Crystal, Space group, System, observed, Functional, Remark, Result
Cl6Mg2Pb, "P-31m, No. 162", -, -, PET-MAD-S 1.6 (machine-learned potential), -, elastic constant C44 20.51 GPa; Poisson's ratio (Hill average) 0.312; longitudinal speed of sound in a polycrystal 4.213 km/s; transverse speed of sound in a polycrystal 2.201 km/s; elastic Debye temperature 249.7 K
fcc copper, -, -, "C44 75 GPa (single crystal, 300 K), Poisson's ratio 0.33 (fcc, approximate), longitudinal speed of sound 5.01 km/s (298 K), transverse speed of sound 2325 m/s (fcc), Debye temperature 343 K (compiled low-temperature limit)", PBEsol, -, elastic constant C44 91.92 GPa; Poisson's ratio (Hill average) 0.341; longitudinal speed of sound in a polycrystal 5.110 km/s; transverse speed of sound in a polycrystal 2.513 km/s; elastic Debye temperature 373.7 K
VMoCo8, P4/m, -, -, SevenNet-0 (machine-learned potential), -, elastic constant C44 95.67 GPa; Poisson's ratio (Hill average) 0.374; longitudinal speed of sound in a polycrystal 5.835 km/s; transverse speed of sound in a polycrystal 2.615 km/s; elastic Debye temperature 392.7 K
Au4Ag4Si, I4/mmm, -, -, MACE-MPA-0 (machine-learned potential), doubtful: it relaxed to a cell whose proportions differ from the given one's by over 8%, elastic constant C44 33.80 GPa; Poisson's ratio (Hill average) 0.428; longitudinal speed of sound in a polycrystal 3.061 km/s; transverse speed of sound in a polycrystal 1.085 km/s; elastic Debye temperature 140.9 K
Ag3RhSr4, "R-3m, No. 166", -, -, PET-MAD-S 1.6 (machine-learned potential), -, elastic constant C44 17.26 GPa; Poisson's ratio (Hill average) 0.319; longitudinal speed of sound in a polycrystal 3.233 km/s; transverse speed of sound in a polycrystal 1.667 km/s; elastic Debye temperature 184.0 K
Nb5W2, "R-3m, No. 166", constrained to the V5W2 lattice, -, PET-MAD-S 1.6 (machine-learned potential), -, elastic constant C44 110.1 GPa; Poisson's ratio (Hill average) 0.387; longitudinal speed of sound in a polycrystal 6.211 km/s; transverse speed of sound in a polycrystal 2.670 km/s; elastic Debye temperature 370.5 K
V2CrMn, P4/mmm, -, -, PET-OMat-S (machine-learned potential), -, elastic constant C44 64.16 GPa; Poisson's ratio (Hill average) 0.327; longitudinal speed of sound in a polycrystal 6.852 km/s; transverse speed of sound in a polycrystal 3.478 km/s; elastic Debye temperature 505.6 K
BaRa2Ga3Si3H3, R3, -, -, PET-MAD-S 1.6 (machine-learned potential), -, elastic constant C44 30.25 GPa; Poisson's ratio (Hill average) 0.231; longitudinal speed of sound in a polycrystal 3.880 km/s; transverse speed of sound in a polycrystal 2.295 km/s; elastic Debye temperature 269.4 K
CuPt5, "P-6m2, No. 187", -, -, EAM (force field), -, elastic constant C44 41.09 GPa; Poisson's ratio (Hill average) 0.388; longitudinal speed of sound in a polycrystal 3.894 km/s; transverse speed of sound in a polycrystal 1.664 km/s; elastic Debye temperature 230.1 K
aluminium monoxycarbide, "R-3m, No. 166", -, -, MACE-MPA-0 (machine-learned potential), -, elastic constant C44 70.53 GPa; Poisson's ratio (Hill average) 0.303; longitudinal speed of sound in a polycrystal 9.427 km/s; transverse speed of sound in a polycrystal 5.014 km/s; elastic Debye temperature 766.0 K
Ag4Au, "I4/mmm, No. 139", -, -, PET-MAD-S 1.6 (machine-learned potential), -, elastic constant C44 40.48 GPa; Poisson's ratio (Hill average) 0.358; longitudinal speed of sound in a polycrystal 3.293 km/s; transverse speed of sound in a polycrystal 1.548 km/s; elastic Debye temperature 199.7 K
Li2NaP2Y, "P-3m1, No. 164", -, -, MACE-MPA-0 (machine-learned potential), -, elastic constant C44 45.38 GPa; Poisson's ratio (Hill average) 0.180; longitudinal speed of sound in a polycrystal 6.141 km/s; transverse speed of sound in a polycrystal 3.836 km/s; elastic Debye temperature 479.6 K
SbTeU, "I4/mmm, No. 139", -, -, PET-OMat-S (machine-learned potential), -, elastic constant C44 31.32 GPa; Poisson's ratio (Hill average) 0.289; longitudinal speed of sound in a polycrystal 3.208 km/s; transverse speed of sound in a polycrystal 1.748 km/s; elastic Debye temperature 190.8 K
IrPt8, "I4/mmm, No. 139", -, -, SevenNet-0 (machine-learned potential), -, elastic constant C44 76.75 GPa; Poisson's ratio (Hill average) 0.412; longitudinal speed of sound in a polycrystal 3.864 km/s; transverse speed of sound in a polycrystal 1.498 km/s; elastic Debye temperature 202.2 K
EuAgTeF, P4/nmm, -, -, r²SCAN, -, elastic constant C44 27.19 GPa; largest spin moment on one atom 6.583 μB; Poisson's ratio (Hill average) 0.310; longitudinal speed of sound in a polycrystal 3.353 km/s; transverse speed of sound in a polycrystal 1.761 km/s; elastic Debye temperature 208.7 K
C, P43212, -, "C (diamond, Fd-3m): Poisson's ratio 0.07 (indenter), longitudinal speed of sound 18000 m/s, or 18 km/s (average value), transverse speed of sound 12.8 km/s, Debye temperature 1860 K; C60 (fcc three-dimensional polymer): Vickers hardness 70 GPa (high-pressure high-temperature polymerized, lattice constant 12.9 A)", SevenNet-0 (machine-learned potential), -, elastic constant C44 380.8 GPa; Poisson's ratio (Hill average) 0.201; Vickers hardness (empirical estimate) 59.73 GPa; longitudinal speed of sound in a polycrystal 17.59 km/s; transverse speed of sound in a polycrystal 10.76 km/s; elastic Debye temperature 1965 K